Computed values

At the DFT-r2SCAN level, theta-alumina (+2.4% uniaxial strain parallel to [100]) shows an electron effective mass of 0.39 m_e.
At the GLLB-SC level, CaO₆Pb₂Ti (space group P4mm) (-0.75% biaxial strain parallel to (001)) shows an electron effective mass of 0.46 m_e.
At the DFT-PBEsol level, AuK₃Na₂O₂Te (space group P4̄m2) (-2% biaxial strain parallel to (001)) shows an electron effective mass of 1.11 m_e.
According to DFT-HSE06, CaNa₂Se₂ (space group P3̄m1) has an electron effective mass of 0.23 m_e.
At the DFT-r2SCAN level, Na3CrH6 (space group C2/m) shows an electron effective mass of 0.82 m_e.
At the rVV10 level, C₁₈H₄F₄N₄O₄ (space group P1̄) (remark: doubtful) shows an electron effective mass of 4.00 m_e.
At the DFT (LDA) level, In₂O₆PbSn (space group R3̄) shows an electron effective mass of 0.27 m_e.
At the TASK level, silica (space group P6₃22) (-0.8% uniaxial strain parallel to [112̄0]) shows an electron effective mass of 0.59 m_e. In experiments on SiO2 (amorphous), the electron mass is 0.5 m_e (film, tunnelling effective mass, thermally grown thin oxide, Fowler-Nordheim tunnelling).
At the TM level, Ba3SrFe2O9 (space group P-3m1) (remark: doubtful) shows an electron effective mass of 2.80 m_e.
At the DFT-HSE06 level, Rb2KNbO4 (space group I-42m) shows an electron effective mass of 0.60 m_e.
At the DFT-HSE06 level, Al₃AsN₂ (space group Cmc2₁) (+2.25% biaxial strain parallel to (001)) shows an electron effective mass of 0.32 m_e.
According to vdW-DF-cx, As₂BGa₂P (space group Imm2) (+1% biaxial strain parallel to (001)) has an electron effective mass of 0.31 m_e.
At the rVV10 level, C₄H₆O₂ (space group Fdd2) (at a pressure of 4 GPa) shows an electron effective mass of 1.65 m_e.
At the DFT-HSE06 level, MgNbO₆V (space group Cm) (remark: doubtful) shows an electron effective mass of 2.19 m_e.
At the DFT (LDA) level, ordered AlSe₀.₂₅S₀.₇₅ (space group P1) (constrained to the Ga₄SeS₃ lattice) (remark: doubtful) shows an electron effective mass of 0.42 m_e.
At the DFT-PBEsol level, scandium(III) selenide (space group R3̄) shows an electron effective mass of 0.95 m_e.
At the DFT-r2SCAN level, Ir4P4Se3S (space group R3) shows an electron effective mass of 0.63 m_e.
At the rVV10 level, C₆H₁₄N₈NiO₂ (space group P2₁/c) (at a pressure of 8 GPa) shows an electron effective mass of 3.74 m_e.
At the rVV10 level, C₁₀H₁₂N₂S₄ (space group P1̄) shows an electron effective mass of 1.98 m_e.
According to DFT-PBEsol, GaAlN2 (space group Pca21) has an electron effective mass of 0.25 m_e.
At the DFT-PBEsol level, Sr4PBr5 (space group C2/m) shows an electron effective mass of 0.50 m_e.
At the r²SCAN+D3(BJ) level, CO2 (space group Pa-3) shows an electron effective mass of 0.70 m_e.
At the DFT-PBEsol level, GaO₃Sn (space group P3̄1m) (constrained to the AlSnO₃ lattice) shows an electron effective mass of 0.27 m_e.
According to vdW-DF, Al₂LaO₆Sc (space group Imm2) (-1.6% biaxial strain parallel to (001)) has an electron effective mass of 1.77 m_e.
According to r²SCAN+D3(BJ), C₁₂H₁₀Cl₂HgN₂O₄ (space group P1̄) has an electron effective mass of 5.36 m_e.
At the DFT-PBEsol level, bismuth sulfide (space group P31c) (-1.6% biaxial strain parallel to (0001)) shows an electron effective mass of 0.20 m_e. Experiment gives Bi2S3 (Pnma) an electron mass of 0.76 m_e (polycrystal, 3.4e+19 carriers per cm³, 295 K).
According to DFT-PBEsol, Br₂HfI₄In₂ (space group C2/m) (+1.5% biaxial strain parallel to (100)) has an electron effective mass of 0.95 m_e.
At the DFT-PBEsol level, BaO₇Si₂Zn₂ (space group Cmcm) (under +4.5% shear between [100] and [001]) shows an electron effective mass of 0.41 m_e.
At the DFT-r2SCAN level, ordered Mg₀.₁₂₅Zn₀.₈₇₅O (space group Cm) (under biaxial strain of +1.6% in the (100) plane, other dimensions fixed) shows an electron effective mass of 0.21 m_e.
At the TASK level, wurtzite gallium arsenide (space group P6₃mc) (-3% biaxial strain parallel to (112̄0)) shows an electron effective mass of 0.16 m_e. In experiments on unstrained GaAs (F-43m), the electron mass is 0.067 m_e (bulk).
According to DFT-r2SCAN, BaCuPSe₄ (space group I4̄) has an electron effective mass of 1.49 m_e.
At the DFT-HSE06 level, NaBaLaBr6 (space group P3) (remark: doubtful: the differences between the cells may be largely numerical noise or rounding) shows an electron effective mass of 1.18 m_e.